DFT results

At the MACE-MPA-0 (machine-learned potential) level, Sc₂InGa₂N₅ (#160) (external pressure of 6 GPa) shows a volume of 10.8 Å³ per atom.

According to LDA, Pb₃ZnTe₄ (#215) has a volume of 40.8 Å³ per atom.

At the HISS level, Ni2O3 (Ia-3) shows a volume of 9.2 Å³ per atom.

According to vdW-DF3-opt1, TaNi₂Al₅ (#139) (external pressure of 6 GPa) has a volume of 13.2 Å³ per atom.

At the r²SCAN level, Hg2Zn3Te5 (I-4m2) shows a volume of 31.2 Å³ per atom.

According to HSE, TaW₃Pt₂ (#65) has a volume of 15.8 Å³ per atom.

According to PET-OMat-S (machine-learned potential), SnGe₄Se₅ (#71) (-1% [001] uniaxial strain) has a volume of 23.7 Å³ per atom.

At the GGA-PBEsol level, AgCd₂AlSe₄ (#8) (+1.5% [100] uniaxial strain) shows a volume of 26.2 Å³ per atom.

According to GGA-PBEsol, Ba₂HfBiO₆ (#2) ((010)-plane biaxial strain: -2.4%) has a volume of 14.9 Å³ per atom.

According to GGA-PBEsol, SrCuSe₂ (#63) ((001)-plane biaxial strain: -2.4%) has a volume of 24.5 Å³ per atom.

According to GGA-PBEsol, Sr₂TaNbO₇ (#38) has a volume of 13.9 Å³ per atom.

According to HSE06+D3(BJ), Ag2HfCl6 (R-3) has a volume of 23.6 Å³ per atom.

At the r²SCAN level, Ba₂CuAs₂ (#36) shows a volume of 31.7 Å³ per atom.

At the MACE-MPA-0 (machine-learned potential) level, Mo₃Rh (#223) shows a volume of 15.4 Å³ per atom.

At the GGA-PBEsol level, Ta₂NbMo₃ (#139) (I4/mmm-ordered, unlike-pair fraction 56%) shows a volume of 16.3 Å³ per atom.

At the optPBE-vdW level, C₁₆H₆F₄N₂O₂ (#14) (external pressure of 6 GPa) shows a volume of 8.6 Å³ per atom. Experimentally, C16H6F4N2O2 (P21/c) at ambient pressure has a volume of 10.29 Å³/atom (100 K, diffraction).

According to LDA, PtNi (#59) has a volume of 12.6 Å³ per atom.

According to r²SCAN, SiC (#156) (+1% [11̄00] uniaxial strain) has a volume of 10.4 Å³ per atom. Experimentally, unstrained SiC (24-layer polytype, R3m) has a volume of 10.37 Å³/atom (diffraction).

At the GGA-PBEsol level, Sc2PtCu2 (I4/mmm) (-0.8% uniaxial strain along [110]) shows a volume of 15.6 Å³ per atom.

According to GAM, CdHg3S4 (R3m) (+1.2% uniaxial strain along [11-20]) has a volume of 27.9 Å³ per atom.

According to vdW-DF2, CdTe (P6422) has a volume of 35.6 Å³ per atom. As measured, CdTe (F-43m) has a volume of 34.01 Å³/atom (diffraction).

According to rev-vdW-DF2, C₂ClNO (#2) has a volume of 17.2 Å³ per atom.

At the GGA-PBEsol level, NaRhCl₆ (#148) shows a volume of 22.5 Å³ per atom.

At the r²SCAN level, MgSc₃Rh₃Zn₂ (#38) shows a volume of 17.2 Å³ per atom.